Within PET-OMAD-S (machine-learned potential), Rh6SnPb (C2/m) (C2/m order) is found to have a Hill shear modulus of 87.32 GPa, a Hill-averaged Young's modulus of 232.4 GPa, an ω_max(Γ) of the simulation cell of 219.6 cm^-1, an energy relative to the Cmmm ordering of -2.344 meV/atom, a Poisson's ratio ν_H in the Hill approximation of 0.331 and a polycrystalline longitudinal sound velocity of 5.166 km s⁻¹.
Within PBEsol+DMFT, Mn2Fe5In (I4/mmm) is found to have a calculated band gap E_g of 0.0 eV.
Rh5Cu2 (Immm) was studied in DFT (r2SCAN), where its volume equals 13 Å³/atom.
NpPd5Al2 (I4/mmm) was studied in DFT (PBEsol) (remark: not the ground state), where its lattice parameter along the a axis equals 4.112 Å, its lattice parameter c equals 14.80 Å, its density equals 10.93 g/cm3 and its average nearest-neighbor distance ⟨d_NN⟩ equals 2.645 Å.
Ag2ZnSiSe2Te2 (C2) was studied in DFT (PBEsol), where its Debye temperature (elastic) equals 194.7 K.
CdRhF6 (R-3) was studied in vdW-DF-C09, where its density of electronic states g(E) within roughly 0.2 eV on either side of the Fermi level equals 0.797 states/eV per atom, its DOS spin polarization near E_F equals -86.06 % and its maximum site-projected spin moment equals 0.565 μ_B.
In experiments on TiCo (Pm-3m), the bulk modulus is 154 GPa. TiCo (Pnma) was studied in DFT (r2SCAN), where its K_0 equals 172 GPa.
BaYFe4P4 (P4/mmm) (P = 3 GPa) was studied in DFT (r2SCAN), where its calculated band gap E_g equals 0.0 eV.
Within PBEsol+DMFT, BaV3O8 (C2/m) is found to have a maximum long-time d-shell magnetic moment in the paramagnetic phase of 0.928 μ_B and a largest instantaneous d-shell moment m_inst of 1.530 μ_B.
BaCd3O4 (Cmmm) (constrained to the BaSr3O4 lattice) was studied in DFT (PBEsol), where its density of electronic states g(E) within roughly 0.2 eV on either side of the Fermi level equals 0.258 states/eV per atom.
Within rev-vdW-DF2, Zr2TaTe6 (C2/m) (shear strain of +4.5% between the [100] and [010] directions) is found to have a density of electronic states g(E) within roughly 0.2 eV on either side of the Fermi level of 0.483 states/eV per atom, an energy relative to the unstrained structure of 5.088 meV/atom and a tangential stress of 1.239 GPa.
eta-uranyl oxide (shear strain of +5.4% between the [100] and [010] directions) was studied in r2SCAN+SOC, where its energy relative to the unstrained structure equals 12.37 meV/atom and its tangential stress equals 5.324 GPa.
Within SevenNet-l3i5 (machine-learned potential), CrCo12Sn3 (P4/mmm) is found to have a K_0 of 155 GPa.
Lu2GaSi2 (Immm) was studied in PET-OMat-S (machine-learned potential), where its volume equals 19 Å³/atom.
HgZnSe2 (Pm) was studied in vdW-DF-cx (remark: doubtful: it includes the strain energy of another functional's geometry), where its ΔE relative to the Cm ordered structure (58% unlike pairs) equals 4.731 meV/atom.
Within OFR2, SrPbIn2Al2Te8 (P422) is found to have a volume of 34 Å³/atom.
perovskite rubidium calcium hydride ((001) biaxial strain, ε = +0.8%) was studied in hybrid DFT (HSE06), where its calculated band gap E_g equals 4.5 eV.
Within DFT (r2SCAN), Ag3Pd2Sn (C2) (at 10 GPa) is found to have a lattice parameter along the a axis of 8.509 Å, a length of lattice vector b of 4.978 Å, a lattice parameter c of 5.447 Å, a density of 11.37 g/cm3, an average nearest-neighbor distance ⟨d_NN⟩ of 2.757 Å and a smallest first-neighbour distance of palladium of 2.748 Å.
Within HLE17, KCdCrBr6 (P312) (-0.5% biaxial strain in the (0001) plane) is found to have a maximum site-projected spin moment of 3.353 μ_B.
Cs2NiBrCl5 (I4mm) (+2.4% biaxial strain in the (001) plane) was studied in DFT (r2SCAN), where its energy relative to the unstrained structure equals 1.550 meV/atom and its direction-averaged in-plane stress σ_ip (positive for tension) equals 0.427 GPa.
magnesium indium sulfide (P63mc) (ε_[1-100] = -1%, uniaxial) was studied in r2SCAN+D3(BJ), where its average strain perpendicular to the loading direction equals 0.387 %.
InAl4N2P3 (I-4m2) (on the lattice of GaAl4N2P3) was studied in rev-vdW-DF2, where its density of electronic states g(E) within roughly 0.2 eV on either side of the Fermi level equals 0.093 states/eV per atom.
Within MACE-MPA-0 (machine-learned potential), K2BaIrO4 (I-4m2) (-1% biaxial strain in the (001) plane) is found to have an energy relative to the unstrained structure of 1.682 meV/atom and a direction-averaged in-plane stress σ_ip (positive for tension) of -1.521 GPa.
Within DFT (r2SCAN), In2Al2NAs3 (Pmm2) (ε_[001] = -1%, uniaxial) is found to have a volume of 22 Å³/atom.